Calculated properties

formula	symmetry	case	theory	remark	cell volume per atom [Å³/atom]	measured
strontium tantalum tin oxide (Sr2TaSnO6)	P4/mmm	-	GGA-PBEsol	-	14.0	-
ordered ZnS0.75Se0.25	P3m1	+1.5% biaxial strain in the (11-20) plane	Stillinger-Weber (force field)	-	20.9	-
nickel tungsten oxide (NiWO4)	P2/c	-	PET-OMat-S (machine-learned potential)	-	11.2	volume = 10.65 Å³/atom (diffraction)
iron cobalt silicide (FeCoSi4)	R-3m	-2.4% uniaxial strain along [1-100]	GGA-PBEsol	-	12.6	-
ordered Ba0.5Sr0.5Ti0.5Zr0.5O3	F-43m	-	MACE-MPA-0 (machine-learned potential)	-	13.8	-
intermetallic Co4TiAl3	Im-3m	-	PET-OMat-S (machine-learned potential)	-	12.0	-
intermetallic Zn3Al5	P2/m	-	r²SCAN	-	15.5	-
Zr3Ge3N8	R3	-	vdW-DF-C09	doubtful: it relaxed to a cell whose proportions differ from the given one's by over 8%	12.5	-
wurtzite CdS	P63mc	-	Stillinger-Weber (force field)	-	24.8	volume = 25.12 Å³/atom (diffraction)
hexagonal WO3	P6/mmm	at 15 GPa	GGA-PBEsol	-	13.9	WO3 (P6/mmm) at ambient pressure: volume = 14.99 Å³/atom (diffraction)
MgGeO2	P4/nmm	-	DFT-LDA	-	14.7	-
rubidium palladium telluride (Rb2PdTe2)	Immm	-	PET-OMat-S (machine-learned potential)	-	36.3	-
LiV2O4 spinel	-	-1.5% uniaxial strain along [001]	GGA-PBEsol	-	9.6	unstrained LiV2O4 (Fd-3m): volume = 10.00 Å³/atom (295 K, diffraction)
BaSrHfGeO6	F-43m	-	r²SCAN	-	12.7	-
Bi6Te5Se	P3m1	+2% uniaxial strain along [1-100]	PBE+D3(BJ)	-	33.1	-
ordered PdGe0.5Si0.5	Pmc21	-	SevenNet-0 (machine-learned potential)	-	15.7	-
intermetallic Au2In6Sn	P-3m1	-1.2% biaxial strain in the (0001) plane	SevenNet-0 (machine-learned potential)	-	26.9	-
ordered Ga0.5Al0.5As	Pmn21	-	GGA-PBE	-	23.7	-
Cr2VAs2I2	C2/m	+1% biaxial strain in the (001) plane	GGA-PBEsol	-	22.6	-
Nb2O5	Pmmn	+2% uniaxial strain along [001]	CHGNet 0.3.0 (machine-learned potential)	-	14.8	unstrained Nb2O5 (C2/c): volume = 11.91 Å³/atom (diffraction)
lead silicide (Pb3Si)	P3m1	-	GGA-PBEsol	-	34.9	-
CrPS4	C2/m	-2.25% biaxial strain in the (001) plane	rev-vdW-DF2	-	19.4	unstrained CrPS4 (C2): volume = 20.16 Å³/atom (diffraction)
stishovite (SiO2)	P42/mnm	-	revPBE	-	8.1	volume = 7.75 Å³/atom (diffraction)
alpha-Mg	-	-1.5% biaxial strain in the (10-10) plane	GGA-PBEsol	-	21.9	unstrained Mg (P63/mmc): volume = 23.79 Å³/atom (diffraction)
MnC2O6	P21/c	-2.4% biaxial strain in the (001) plane	r2SCAN+D3(BJ)	-	13.0	unstrained MnC2O6 (C2/c): volume = 14.68 Å³/atom (diffraction)
tungsten phosphide (WP2)	C2/m	at 6 GPa	r²SCAN	-	14.3	WP2 (C2/m) at ambient pressure: volume = 14.60 Å³/atom (diffraction)
ordered Sn0.25Ge0.75Te	Pm	-	rev-vdW-DF2	-	29.1	-
WMoP3Bi	Cm	-	BLYP	-	18.6	-
intermetallic Co5Pd3	Pm	+0.5% biaxial strain in the (100) plane	SevenNet-l3i5 (machine-learned potential)	-	12.9	-
ordered Sn0.1Si0.4Ge0.5	I-4m2	-0.5% uniaxial strain along [110]	PET-MAD-S 1.6 (machine-learned potential)	-	22.7	-
cobalt nickel silicide (Co3NiSi8)	Pmmm	+3% uniaxial strain along [001]	SevenNet-l3i5 (machine-learned potential)	-	13.0	-
SnZrGe2Si2N8	Pm	-3% biaxial strain in the (010) plane	PET-OMAD-S (machine-learned potential)	-	12.5	-